With PET-OMat-S (machine-learned potential), we obtain for MnFe2MgN (P4/mmm) an incompressibility of 56 GPa.

With DFT-r2SCAN, we obtain for a Mn-on-Ag substitution (Mn_{Ag}) in stannite SnZnAg₂S₄ (1 in 8) a unit-cell edge length a of 5.538 Å, a c-axis lattice parameter of 11.99 Å, a doped-site bond distance d_avg, averaged over the 4 nearest neighbours of 2.427 Å and a ΔV_atom/V_atom of 0.271 %.

With DFT-PBEsol, we obtain for a (101) slab of InPd₄Y₅ (#123) (10.3 Å film) (remark: doubtful: the cells may differ in a second way, such as a distortion that only some of them made, so their differences needn't come from the stated change) a vacuum work function of 3.70 eV.

With DFT-r2SCAN, we obtain for the (111) surface of Mn3Pt (Pm-3m) (4.1 Å film) a magnetic moment of 2.20 μB/atom.

With HSE03, we obtain for VTiZr₂N₄ (#160) a DOS within ~0.2 eV of EF of 0.394 states/eV per atom.

With PET-MAD-S 1.6 (machine-learned potential), we obtain for La₂Sb (#139) an atomic volume of 32.8 Å^3/atom. Experiment gives La2Sb (I4/mmm) a volume of 32.32 Å³/atom (diffraction).

Calculations on HfFeCo4 (F-43m) with DFT-HSE06 yield a DOS within ~0.4 eV of EF of 0.406 states/eV per atom, a spin polarization near EF of -15.51 % and a highest spin moment of any atom of 3.308 μB.

Calculations on a H-on-N substitution (H_{N}) in GaTi₇N₂ (#225) (1 in 8) with DFT-r2SCAN (remark: doubtful: the average over energy may be far from the value at the Fermi level itself, and can even change the other way) yield a DOS within ~0.4 eV of EF of 0.829 states/eV per atom.

With DFT (LDA), we obtain for a Ge-on-As substitution (Ge_{As}) in AlGa₃P₂As₂ (#115) (1 in 8) a calculated largest eigenvalue gap in the neighborhood of the Fermi level of 0.791 eV and a calculated highest occupied to lowest unoccupied eigenvalue gap of 0.000 eV.

Calculations on BaPt₂GeBi (#11) with PET-MAD-S 1.6 (machine-learned potential) yield an incompressibility of 79 GPa.

With GFN1-xTB (tight binding), we obtain for MoWNbS₆ (#156) a DOS within ~0.4 eV of EF of 0.326 states/eV per atom.

Calculations on an atomically thin sheet of NbO₂I (#62) (2 layers) with r2SCAN+D3(BJ) yield a fraction of incident light absorbed by the unsupported film at 589 nm of 3.618 % and a fraction of incident light absorbed by the unsupported film at 193 nm of 28.86 %.

Calculations on Sn₄Cu₄PtNi₃Sc₄ (#215) with DFT-PBEsol yield a reflectance R at λ = 589 nm of 50.27 %, a k (589 nm) of 2.851, an index of refraction n for 193 nm light of 1.492 and a k (193 nm) of 2.445.

With r2SCAN+SOC, we obtain for an In-on-Al substitution (In_{Al}) in AlRh₉V₂ (#123) (1 in 4) a DOS within ~0.4 eV of EF of 0.767 states/eV per atom.

With SCAN+rVV10, we obtain for NbTiHfN₃ (#156) (remark: doubtful: the result may have an error that comes from the set-up or the analysis) a DOS within ~0.4 eV of EF of 0.395 states/eV per atom.

With DFT-r2SCAN, we obtain for a (100) slab of VGe₂ (#139) (8.1 Å film) (remark: doubtful) a surface energy per unit area of 1.66 J/m².

Calculations on a (101) slab of GaFe₂Ti₃ (#123) (8.3 Å film) with DFT-PBEsol yield a vacuum work function of 3.89 eV.

With DFT-PBEsol, we obtain for K₄H₃F (#139) an E_form of -0.84 eV per atom.

With DFT-PBEsol, we obtain for NiHf₂GeSi (#12) an E_form of -0.87 eV per atom.

Calculations on TeAsCl (#186) with r2SCAN+D3(BJ) yield a unit-cell edge length a of 3.888 Å, a c-axis lattice parameter of 12.27 Å, a ρ_calc of 4.919 g/cm^3, an average nearest-neighbor distance of 2.763 Å and an average spacing between adjacent layers of 6.136 Å.

With DFT-r2SCAN, we obtain for a (001) slab of TaGaO₄ (#12) (12.8 Å film) an IP of 7.21 eV.

With r2SCANh, we obtain for a neutral V interstitial in PbVAsO6 (P312) (27-atom cell) (remark: doubtful: the run may have ended in a false, metastable or unconverged electronic or spin state) a calculated largest eigenvalue gap in the neighborhood of the Fermi level of 0.945 eV and a calculated highest occupied to lowest unoccupied eigenvalue gap of 0.000 eV.

With DFT-HSE06, we obtain for Ca2NiWO6 (P21/c) a highest spin moment of any atom of 1.755 μB. As measured, it has an ordered moment of 1.94 μB (for Ni, 10 K, neutron powder diffraction).

With SevenNet-l3i5 (machine-learned potential), we obtain for BaCa3Ge2 (Pmc21) an incompressibility of 32 GPa.

Calculations on a Hg-on-Al substitution (Hg_{Al}) in AlGa₅As₂Sb₄ (#6) (1 in 4) with mBEEF (remark: doubtful: it includes the strain energy of another functional's geometry) yield a substitutional energy of 1.28 eV.

Calculations on a (100) slab of In₂ZnPd₂ (#127) (6.9 Å film) with DFT-r2SCAN yield a vacuum work function of 4.33 eV.

Calculations on ZnIrCrTi (#216) with DFT-PBEsol yield an E_form of -0.35 eV per atom.

Calculations on a N-on-O substitution (N_{O}) (site 1 of 4) in VHfSi₂O₇ (#5) (1 in 21) with r2SCAN+D3(BJ)-ATM yield a substitutional energy of 3.53 eV.

Calculations on a Cl-on-S substitution (Cl_{S}) (site 5 of 7) in Zn₄Mg₄S₇Se (#6) (1 in 14) with DD-r2SCANH (remark: doubtful) yield a calculated largest eigenvalue gap in the neighborhood of the Fermi level of 1.562 eV, a calculated highest occupied to lowest unoccupied eigenvalue gap of 1.248 eV, a net spin magnetic moment per cell of 1 μB and a highest spin moment of any atom of 0.141 μB.

Calculations on a (110) slab of Ga₂GeS (#122) (11.9 Å film) with DFT-PBEsol yield an EA of 4.07 eV.

Calculations on a neutral Ni vacancy (V_{Ni}) in NiHf₂Si₃ (#69) (36-atom cell, from the pure elements) with r2SCAN+rVV10 yield an energy of formation of 1.33 eV.

Calculations on NiLaSrO₄ (#63) with DFT-HSE06 yield a DOS within ~0.4 eV of EF of 0.078 states/eV per atom.